DFT results

When trigonal MgHgMo2N4 (P-3m1) is calculated with EV93, the electronic DOS in a window of about ±0.2 eV centered on the Fermi energy is 0.383 states/eV per atom.

We ran HSE06+BSE on rhombohedral NaTi2BiO6 (R3) and found that its E_b (lowest direct exciton) is 0.546 eV, its lowest bright exciton energy is 3.636 eV and its index of refraction at 589 nm (excitons included) is 2.555. In experiments on NaTi2BiO6 (alloy, R3c), the refractive index is 2.321 (film, transmission fringes).

We ran PBEsol on FrAu2CuSe2 (C2/m) (+1% uniaxial strain along [010]) (remark: doubtful) and found that its ε(0) is 8.8.

We ran r²SCAN on orthorhombic Ti5Cr (Cmmm) and found that its lowest optical phonon frequency at Γ (imaginary shown as negative) is -30.58 cm-1.

When La3Ga (I4/mmm) is calculated with PBEsol, the cell volume per atom is 28.0 Å^3/atom.

When cubic TiNbMoCu (F-43m) (+1% (001) biaxial strain, out-of-plane dimension fixed) is calculated with HSE06, the calculated energy band gap is 0.00 eV.

We ran BEEF-vdW on Au2ZnSnSe3S (Cm) (remark: doubtful: the gap is so narrow that the bands may be crossed or inverted) and found that its calculated energy band gap is 0.09 eV.

We ran r²SCAN on cubic MgRh2Si (Fm-3m) and found that its elastic stiffness constant C44 is 85.87 GPa, its Poisson's ratio (Voigt–Reuss–Hill average) is 0.320, its aggregate compressional wave velocity V_P is 6.202 km/s, its polycrystalline shear wave velocity is 3.188 km/s and its Debye temperature Θ_D from the average sound velocity is 450.1 K.

We ran PBEsol on orthorhombic ZrTiNbN3 (Imm2) and found that its aggregate compressional wave velocity V_P is 8.411 km/s, its polycrystalline shear wave velocity is 4.744 km/s and its Debye temperature Θ_D from the average sound velocity is 716.1 K.

We ran r²SCAN on cubic Ba2ScTiO6 (Fm-3m) and found that its calculated density is 5.647 g/cm3, its average nearest-neighbour interatomic distance is 2.170 Å, its lattice parameter a is 8.169 Å and its average Ti-site bond length (6 nearest neighbors) is 1.973 Å.

When tetragonal Ba2Sr2Cd4Si3Ge (I4mm) (in the unit cell of Ba2Sr2Mg4Si3Ge) is calculated with r²SCAN, the lowest optical phonon frequency at Γ (imaginary shown as negative) is 65.24 cm-1.

We ran PBEsol on Li2CaSiSe4 (I-4) (remark: without LO-TO splitting) and found that its highest-frequency Γ mode without LO–TO splitting is 406 cm-1.

We ran r²SCAN on MgZnCdSe3 (P21) and found that its electron effective mass is 0.16 mₑ.

When tetragonal SrPdAuSi2 (I-4m2) (under uniaxial strain of +2.4% in the [110] direction) is calculated with r²SCAN, the lowest optical phonon frequency at Γ (imaginary shown as negative) is 47.24 cm-1.

We ran HSE06 on monoclinic Ca2Zn3Al (Cm) and found that its cell volume per atom is 22.0 Å^3/atom.

We ran r²SCAN+D3(BJ) on rhombohedral C5N4 (R3c) and found that its lowest optical phonon frequency at Γ (imaginary shown as negative) is 50.77 cm-1.